First-principles data

At the PBE level, Al6As2PSb3 [P31m] shows a volume of 26.2 Å³ per atom.
At the PBE level, cubic aluminium antimonide [F$\bar{4}$3m, cubic] shows a volume of 30.1 Å³ per atom. In experiments on it, the volume is 28.86 Å³/atom (diffraction).
At the PBEsol level, monoclinic GaAl$_{5}$P$_{2}$Sb$_{4}$ [Cm, monoclinic] (under uniaxial strain of +4.5% in the [010] direction) (remark: doubtful: the gap is so narrow that the bands may be inverted) shows an orientationally averaged effective hole mass (harmonic average) of 0.208 m_0.
At the GLLB-SC level, cubic ordered Ba$_{0.75}$Sr$_{0.25}$O [Pm$\bar{3}$m, cubic] (under uniaxial strain of +4.5% in the [001] direction) shows a theoretical direct gap E$_{g}$,dir of 4.783 eV.
According to r2SCAN, MnGa2PbO6 [R-3] (at 3 GPa) has a largest local spin magnetic moment μ$_{spin}$ of 2.840 Bohr magnetons.
At the PBE+D3(BJ) level, monoclinic ordered Al$_{0.5}$Ga$_{1.5}$O$_{3}$ [Cm, monoclinic] (biaxially strained by +2% in the (010) plane, cell otherwise fixed) shows a CBM effective mass of 0.26 m_0.
At the PBEsol level, orthorhombic LiCaN [Pnma, orthorhombic] shows a static dielectric constant κ of 13.0.
According to PET-OMat-S (machine-learned potential), SnGe2SeTe2 [P-3m1] has a bulk modulus K of 46 GPa.
At the PET-OMat-S (machine-learned potential) level, trigonal NbW$_{3}$CN$_{3}$ [P3m1, trigonal] shows an arithmetic mean of the Voigt and Reuss shear moduli of 164.6 GPa, a Young's modulus (Voigt–Reuss–Hill average) of 425.9 GPa, an elastic stiffness coefficient c$_{11}$ of 604.1 GPa, an elastic stiffness coefficient c$_{12}$ of 197.8 GPa, an elastic stiffness coefficient c$_{13}$ of 209.3 GPa and an elastic stiffness coefficient c$_{33}$ of 657.4 GPa.
According to r2SCAN, LaYTi2O6 [P4/mmm] (at 1.5 GPa) has a density of states N(E) averaged over approximately E$_{F}$ ± 0.2 eV of 0.406 states/eV per atom.
At the optB88-vdW level, tetragonal SrSnBr$_{4}$ [P4/nmm, tetragonal] (under 1 GPa pressure) shows an orientationally averaged effective hole mass (harmonic average) of 0.950 m_0.
At the WC level, monoclinic ZnCd$_{2}$WN$_{4}$ [Pc, monoclinic] shows a CBM effective mass of 0.75 m_0.
At the r²SCAN+rVV10 level, BeBrCl [Pbam] (-3% uniaxial strain along [001]) shows a theoretical electronic band gap of 6.07 eV.
At the PBEsol level, orthorhombic ordered Ca$_{0.5}$Sr$_{0.5}$ZrO$_{3}$ [Amm2, orthorhombic] shows a calculated density of 4.777 g/cm^3, a ⟨d$_{NN}$⟩ of 2.104 angstrom, a unit-cell parameter a of 8.197 angstrom, a cell parameter along the b axis of 5.785 angstrom, a c-axis length of 5.955 angstrom and an average Ca-site bond length (12 nearest neighbors) of 2.914 angstrom.
At the PBE level, fluorite-type silicon(IV) oxide [Fm$\bar{3}$m, cubic] shows a volume of 8.1 Å³ per atom. Experiment gives SiO2 (P3121) a volume of 12.58 Å³/atom (diffraction).
At the PBEsol level, chalcopyrite copper indium selenide [I$\bar{4}$2d, tetragonal] shows a volume of 24.0 Å³ per atom. As measured, CuInSe2 (I-42d) has a volume of 24.29 Å³/atom (diffraction).
According to EAM (force field), Fe2Co2Ni [C2/m] (at 10 GPa) has a volume of 10.6 Å³ per atom.
At the r2SCAN level, h-BN [P63/mmc] (+1.6% uniaxial strain along [1-100], other dimensions held) (remark: doubtful) shows an orientationally averaged effective hole mass (harmonic average) of 1.022 m_0.
According to PBE+D3(BJ), hexagonal ordered In$_{0.5}$Ga$_{0.5}$Te [P$\bar{6}$m2, hexagonal] has a formation energy per atom of -0.28 eV atom⁻¹.
At the PW91 level, HfZrTi2O8 [Pm] shows a theoretical direct gap E$_{g}$,dir of 3.361 eV.
At the optB88-vdW level, trigonal Mo2ReS8W [P3m1, No. 156] (biaxial ε_∥ = +1%, (0001) plane) (remark: doubtful: the average over energy may be far from the value at the Fermi level itself, and can even change the other way) shows a density of states N(E) averaged over approximately E$_{F}$ ± 0.4 eV of 0.261 states/eV per atom.
At the LDA level, trigonal HfSSe [P3m1, trigonal] shows a volume of 22.0 Å³ per atom.
At the PBEsol level, K2NiO2 [I4/mmm] (-3.6% biaxial strain in the (001) plane, other dimensions held) (remark: without LO-TO splitting) shows a highest Γ-point phonon frequency of 837 cm-1.
According to AM05, a two-dimensional structure of PtPdSe$_{2}$S$_{2}$ has a theoretical electronic band gap of 0.85 eV.
At the r2SCAN level, rutile tin(IV) oxide [P4$_{2}$/mnm, tetragonal] (+1.5% (110) biaxial strain) shows a volume of 12.4 Å³ per atom. In experiments on unstrained SnO2 (P42/mnm), the volume is 11.91 Å³/atom (diffraction).
According to MACE-MPA-0 (machine-learned potential), tetragonal ScSiGeNbO$_{8}$ [I$\bar{4}$m2, tetragonal] has a formation energy per atom of -2.69 eV atom⁻¹.
At the WC level, tetragonal Ba$_{2}$ZrSnO$_{6}$ [P4/mmm, tetragonal] (+1% axial strain along [100] at fixed cross-section) shows a theoretical electronic band gap of 1.78 eV. Measurements on unstrained BaZr0.5Sn0.5O3 (alloy, Pm-3m) find a band gap of 4.2 eV (UV-vis diffuse reflectance at room temperature).
At the optB86b-vdW level, rock-salt yttrium(III) nitride shows an arithmetic mean of the Voigt and Reuss shear moduli of 126.9 GPa, a Young's modulus (Voigt–Reuss–Hill average) of 304.0 GPa, an elastic stiffness coefficient c$_{11}$ of 342.5 GPa, an elastic stiffness coefficient c$_{12}$ of 80.44 GPa and an elastic stiffness coefficient c$_{44}$ of 124.2 GPa.
At the SevenNet-l3i5 (machine-learned potential) level, RuIr2NbO8 [Imm2] (remark: without LO-TO splitting) shows a highest Γ-point phonon frequency of 721 cm-1.
At the PBE level, rhombohedral zinc tin trioxide [R3c, rhombohedral] (+2% (0001) biaxial strain) shows a lattice strain perpendicular to the (0001) planes of -1.767 %.
According to r2SCAN, rhombohedral VNbCB [R3m, rhombohedral] (remark: doubtful: the average over energy may be far from the value at the Fermi level itself, and can even change the other way) has a density of states N(E) averaged over approximately E$_{F}$ ± 0.2 eV of 0.467 states/eV per atom.
According to PBEsol, Mg2AgCd [Fm-3m] has a calculated density of 5.925 g/cm^3, a ⟨d$_{NN}$⟩ of 2.903 angstrom, a unit-cell parameter a of 6.705 angstrom and an average Ag-site bond length (8 nearest neighbors) of 2.903 angstrom.